{"compound": "Sr2GaVO6", "space_group": "Fm-3m", "system": "oxygen-site fluorine, 1 in 24", "method": "PBE", "lattice constant a [Å]": 7.791, "mean distance from the doped site to its 2 nearest neighbours [Å]": 2.086, "change in volume per atom [%]": 0.749}
{"compound": "CrGaO3", "space_group": "R32", "system": "neutral gallium antisite on the chromium site, 40-atom cell, from the pure elements", "method": "PBE", "remark": "doubtful: it includes the strain energy of another functional's geometry", "formation energy [eV]": 0.6}
{"compound": "MnFeNi2", "space_group": "I-4m2", "method": "MEAM (force field)", "remark": "not the ground state", "volume [Å³ per atom]": 12}
{"compound": "PdTeSe", "space_group": "P3m1", "system": "selenium-site bromine (site 1 of 3), 1 in 12", "method": "PBE+D3(BJ)", "lattice constant a [Å]": 3.920, "lattice constant c [Å]": 14.70, "mean distance from the doped site to its 3 nearest neighbours [Å]": 2.706, "change in volume per atom [%]": 0.874}
{"compound": "M-YNbO4 (010) surface", "system": "10.9 Å film", "method": "MACE-MPA-0 (machine-learned potential)", "surface energy [J/m²]": 1.0}
{"compound": "HfGeO4", "space_group": "P21/c", "method": "PBEsol", "volume [Å³ per atom]": 11, "observed": "HfGeO4 (I41/a): volume 10.34 Å³/atom (diffraction)"}
{"compound": "InB5N6", "space_group": "Cm", "method": "MACE-MPA-0 (machine-learned potential)", "volume [Å³ per atom]": 8}
{"compound": "trigonal K3NaSe2O8", "system": "selenium-site niobium, 1 in 6", "method": "r2SCAN", "net spin moment of the cell [μB]": 1, "largest spin moment on one atom [μB]": 0.475}
{"compound": "Si3P4", "space_group": "I-43d", "system": "neutral phosphorus antisite on the silicon site, 28-atom cell, Si-rich", "method": "PBEsol", "remark": "doubtful: it includes the strain energy of another functional's geometry", "formation energy [eV]": 0.5}
{"compound": "ordered PtSe0.25S1.75", "space_group": "P3m1", "method": "LDA", "hole mass (harmonic mean over directions) [m_e]": 0.853}
{"compound": "Zr3O", "space_group": "P6322", "method": "PBEsol", "lattice constant a [Å]": 5.587, "lattice constant c [Å]": 5.157, "observed": "Zr3O (P6322): a = 5.617, c = 5.185 Å (powder, doped, neutron diffraction)"}
{"compound": "ordered In0.5Ga0.5Se", "space_group": "P-3m1", "system": "two-dimensional structure, 2 layers", "method": "PBE+D3(BJ)", "cleavage energy [J/m²]": 0.3}
{"compound": "ordered CdSe0.5Te0.5 (11-20) surface", "space_group": "P3m1", "system": "8.9 Å film", "method": "PBE0@PBE", "electron affinity [eV]": 3.5}
{"compound": "YSc2In3N6", "space_group": "C2/m", "method": "r2SCAN", "remark": "doubtful", "mean electron effective mass [electron masses]": 0.22}
{"compound": "MoPt2-type WPt2", "method": "r2SCAN", "lattice constant a [Å]": 2.771, "lattice constant b [Å]": 3.957, "lattice constant c [Å]": 8.298}
{"compound": "LiCu3Al4O8", "space_group": "C2", "system": "aluminum-site germanium (site 1 of 3), 1 in 8", "method": "MACE-MPA-0 (machine-learned potential)", "substitution energy [eV]": 4.4}
{"compound": "Hf2GeSi3", "space_group": "C2", "method": "PBEsol", "lattice constant a [Å]": 5.053, "lattice constant b [Å]": 8.600, "lattice constant c [Å]": 5.116, "density [g/cm³]": 8.824, "mean distance to the nearest neighbour [Å]": 2.639, "β of the conventional cell [°]": 119.5}
{"compound": "CuPt-ordered InP0.5As0.5", "space_group": "R3m", "method": "r2SCAN", "calculated band gap [eV]": 0.5}
{"compound": "In3Al3N4P2", "space_group": "P3m1", "system": "neutral indium-site vacancy (site 2 of 3), 36-atom cell, from the pure elements", "method": "PBE", "formation energy [eV]": -0.6}
{"compound": "α-PbO2-type GeO2", "space_group": "Pbcn", "system": "Ag substituting for Ge, 12.5% Ag", "method": "r2SCAN", "lattice constant a [Å]": 4.357, "lattice constant b [Å]": 5.416, "lattice constant c [Å]": 4.825, "mean distance from the doped site to its 6 nearest neighbours [Å]": 2.039, "change in volume per atom [%]": 3.438}
{"compound": "RhPt", "space_group": "R-3m", "method": "PBEsol", "formation energy [eV per atom]": 0.0}
{"compound": "BaSb2O6", "space_group": "P-31m", "system": "(11-20) surface, 8.1 Å film", "method": "r2SCAN", "calculated band gap [eV]": 2.8}
{"compound": "Mg2SnO4", "space_group": "Pbam", "system": "(100) surface, 7.8 Å film", "method": "PBE", "calculated smallest direct gap [eV]": 1.880}
{"compound": "TaNbCN (11-20) surface", "space_group": "R-3m", "system": "7.8 Å film", "method": "PBEsol", "mean distance to the nearest neighbour [Å]": 2.102, "distance between the film's outermost nuclei [Å]": 6.352, "shortest distance between two atoms [Å]": 2.072}